DFT results

Within HSE06, LiMnO3 (space group C2/m) is found to have a largest atomic magnetic moment of 2.50 μ_B and a μ0M of 0.00 T.
trigonal MgSn₂F₆ (space group P3m1) was studied in r2SCAN+rVV10, where its crystal density equals 4.73 g/cm3, its energy relative to competing phases equals 31 meV/atom and its E_coh per atom equals 4.45 eV atom⁻¹.
Within r2SCAN, hexagonal TiCrGe (space group P6̄2m) (NM calculation) is found to have a formation energy from the elements of -0.29 eV atom⁻¹.
orthorhombic PbMn₂O₄ (space group Ama2) was studied in r2SCAN+U, where its total magnetic moment per atom equals 0.00 μB per atom.
cubic Li₂ScPb (space group Fm3̄m) was studied in r2SCAN, where its computed band gap equals 0.00 eV.
tetragonal Bi₃O₄Cl (space group P4/mmm) was studied in r2SCAN, where its mean atomic volume equals 17.5 Å³ per atom. Measurements on Bi3O4Cl (C2/c) find a volume of 18.66 Å³/atom (293 K, diffraction).
Within r2SCAN+U fit to orders, Monte Carlo, RaNiMn2O6 (space group Cm) (transition: Curie) is found to have a Curie point from a fit to magnetic orderings of 43 K.
Within DD-r2SCANH with spin-orbit coupling, tetragonal Cu₄NbS₄Cl (space group I4̄) is found to have a computed band gap of 2.24 eV.